1T-TiSe$_2$ [P$\bar{3}$m1], 2D sheet, 1 layer
functional: GGA-PBEsol
remark: doubtful: it includes the strain energy of another functional's geometry
energy of formation: -1.10 eV/atom

SrH$_4$O$_3$ [Pmc2$_1$], 2D sheet, 2 layers
functional: PBE+D3(BJ)
height between the outermost atoms: 12.25 Å
mean spacing of the layers: 5.875 Å

ordered GaSe$_{0.5}$S$_{0.5}$ [R3m], 2D sheet, 2 layers
functional: MACE-MPA-0+D3(BJ) (machine-learned potential)
cleavage energy: 0.33 J/m2

Ge$_2$CO$_2$ [I$\bar{4}$m2]
functional: PBE+D3(BJ)
energy of formation: -0.70 eV/atom

Ag$_2$Se [Cmcm], (100)-oriented surface, 9.0 Å film
functional: LAK
electron affinity: 4.49 eV

ordered InAs$_{0.75}$Sb$_{0.25}$ [Pmm2]
functional: r2SCAN+D3(BJ)
theoretical band gap: 0.00 eV

Pd, (111) surface slab, about 9 Å thick
functional: GGA-PBE
density of states within about 0.2 eV of the Fermi level: 2.183 states/eV per atom

HfTaSi$_4$ [C2/m]
functional: r2SCAN meta-GGA
mean distance from Hf to its 10 nearest neighbours: 2.753 Å

Ni$_2$MnFe [P4/mmm]
functional: GGA-PBE
shear modulus (Hill average): 70.93 GPa
Young's modulus (Hill average): 184.6 GPa
elastic constant C11: 256.1 GPa
elastic constant C12: 47.40 GPa
elastic constant C13: 145.7 GPa
elastic constant C33: 235.2 GPa

TaSi [P6$_3$/mmc], (0001)-oriented surface, 19.7 Å film
functional: DFT-LDA
remark: doubtful
density of states within about 0.2 eV of the Fermi level: 0.572 states/eV per atom

SnO2 [P-3m1], sheet, 1 layer
functional: PBE+D3(BJ)
cleavage energy: 0.32 J/m2

Al3PAs2 [Imm2], (010) surface, 18.0 Å film
functional: HSE06@PBE
electron affinity: 4.17 eV

ZrTiS4 [P-3m1], Nb substituting for Zr, 1 in 4
functional: DFT-LDA
remark: doubtful: it includes the strain energy of another functional's geometry
substitution energy: 1.33 eV

BiSe [Fm-3m]
functional: GGA-PBEsol
volume: 27.8 Å³/atom
experimental value: volume 26.87 Å³/atom (diffraction)

cubic CsPbBr$_3$
functional: r2SCAN meta-GGA
volume: 41.8 Å³/atom
experimental value: volume 40.45 Å³/atom (diffraction)

HfPdSi [Pnma]
functional: SevenNet-l3i5 (machine-learned potential)
volume: 16.3 Å³/atom
experimental value: volume 16.05 Å³/atom (diffraction)

ordered Mg$_{0.75}$Zn$_{0.25}$O [Cmmm]
functional: GGA-PBE
theoretical widest gap near the Fermi level: 3.167 eV
theoretical gap between filled and empty levels: 3.167 eV

BPC$_2$ [P222$_1$]
functional: PET-OMat-S (machine-learned potential)
lowest optical phonon at the zone centre (negative if imaginary): 381.5 cm⁻¹

Hf$_3$ZrCN$_3$ [R3m]
functional: PET-OMAD-S (machine-learned potential)
elastic constant C44: 190.6 GPa

RuAuGe$_2$ [Pmn2$_1$]
functional: PET-OMat-S (machine-learned potential)
volume: 16.9 Å³/atom

CdBe$_3$SSe$_3$ [R3m], neutral V$_\text{Cd}$, 32-atom cell
functional: WC
remark: doubtful: the moment doesn't fit the electron count, so bands are partly filled on this k-mesh
net spin moment of the cell: 0.922 μB
largest spin moment on one atom: 0.110 μB

MoReS$_4$ [Pm]
functional: r2SCAN+D3(BJ)-ATM
volume: 18.0 Å³/atom

4H-SiC [P6$_3$mc], Ga$_\text{Si}$ (site 2 of 2), 1 in 16
functional: PET-MAD-S 1.6 (machine-learned potential)
substitution energy: 1.96 eV

Ta$_2$NbC$_2$ [R$\bar{3}$m], vanadium on the Ta site, 1 in 14
functional: GGA-PBE
substitution energy: 0.40 eV

WMoC [P21212], (010) surface, 10.5 Å film
functional: GGA-PBE
work function: 3.76 eV

rutile GeO$_2$, (101)-oriented surface, 9.7 Å film
functional: PBEsol+D3(BJ)
electron affinity: 5.73 eV

c-BN
functional: GGA-PBE
lattice constant a: 3.621 Å
density: 3.471 g/cm³
mean distance to the nearest neighbour: 1.568 Å
mean distance from B to its 4 nearest neighbours: 1.568 Å
experimental value: a = 3.615 Å (zinc blende, high-pressure form), density 3.48 g/cm³ (cubic, theoretical full density)

marcasite-type NiAs$_2$, (100)-oriented surface, 11.7 Å film
functional: GGA-PBEsol
remark: doubtful: it includes the strain energy of another functional's geometry
surface energy: 1.46 J/m2

MgZn$_2$O$_3$ [C2], (100)-oriented surface, 4.8 Å film
functional: GGA-PBE
surface energy: 1.27 J/m2

Ru2AlGe [P4/mmm]
functional: AM05
bulk modulus: 240 GPa

AlIn$_2$Ga$_3$As$_6$ [P31m]
functional: DFT-LDA
energy of formation: -0.30 eV/atom

SnPb$_3$C$_2$Ge$_2$ [R3m]
functional: GGA-PBEsol
volume: 22.8 Å³/atom